Simulation summary

When a tin-on-antimony substitution (next to 6 Te) in a sheet of GeSb2SeTe3 (25% Sn substitution) is calculated with DFT-r2SCAN, the calculated widest gap near the Fermi level is 0.552 eV and the calculated gap between filled and empty levels is 0.000 eV.
We ran DFT-HSE06 on SnWO5 (space group Pm) and found that its calculated widest gap near the Fermi level is 2.922 eV and its calculated gap between filled and empty levels is 2.922 eV.
When a boron-on-carbon substitution in β-K2CO3 (space group C2/c, monoclinic) (25% B substitution) is calculated with HSEsol, the calculated widest gap near the Fermi level is 3.930 eV, the calculated gap between filled and empty levels is 1.408 eV, the net spin moment of the cell is 1 μB and the largest spin moment on one atom is 0.230 μB.
We ran HSE06@PBE on orthorhombic Zr2O3Se (space group Pmm2, orthorhombic) and found that its calculated widest gap near the Fermi level is 2.548 eV and its calculated gap between filled and empty levels is 2.548 eV.
We ran DFT (LDA) on a neutral vacancy on the cadmium sublattice (site 4 of 4) in trigonal ordered Cd0.5Zn0.5S (space group P3m1, trigonal) (cell size N_atoms = 48) (remark: doubtful: the moment doesn't fit the electron count, so bands are partly filled on this k-mesh) and found that its calculated widest gap near the Fermi level is 0.891 eV and its calculated gap between filled and empty levels is 0.000 eV.
We ran DFT-PBE on ScAlN2 (space group P3m1) and found that its calculated widest gap near the Fermi level is 3.292 eV and its calculated gap between filled and empty levels is 3.292 eV.
We ran PBE0 on a neutral Zr-on-Ti antisite (site 1 of 2) in HfZrTi2O8 (space group Pm) (24-atom cell) and found that its calculated widest gap near the Fermi level is 5.636 eV and its calculated gap between filled and empty levels is 5.636 eV.
When monoclinic SnCa2P2Cl2 (space group Pm, monoclinic) is calculated with DFT-r2SCAN, the calculated widest gap near the Fermi level is 0.554 eV and the calculated gap between filled and empty levels is 0.554 eV.
When a vanadium-on-molybdenum substitution in hexagonal ordered W0.5Mo0.5S2 (space group P-6m2, hexagonal) (25% V substitution) is calculated with DFT-PBEsol, the calculated widest gap near the Fermi level is 0.668 eV and the calculated gap between filled and empty levels is 0.000 eV. In the lab, undoped W0.5Mo0.5S2 (alloy, P63/mmc) shows a band gap of 1.4 eV (photoluminescence at ambient conditions).
We ran HSE03 on a 2D sheet of Bi3SbTe6 and found that its calculated widest gap near the Fermi level is 1.163 eV and its calculated gap between filled and empty levels is 1.163 eV.
We ran HSEsol on monoclinic ordered AlP0.375As0.625 (space group Cm, monoclinic) and found that its calculated widest gap near the Fermi level is 2.035 eV and its calculated gap between filled and empty levels is 2.035 eV.
We ran DFT (LDA) on a scandium-on-hafnium substitution in tetragonal HfO2 (space group P42/nmc, tetragonal) (25% Sc substitution) and found that its calculated widest gap near the Fermi level is 3.585 eV and its calculated gap between filled and empty levels is 0.000 eV. Measurements on HfO2 (phase not stated) find a band gap of 6.0 eV (gate dielectric).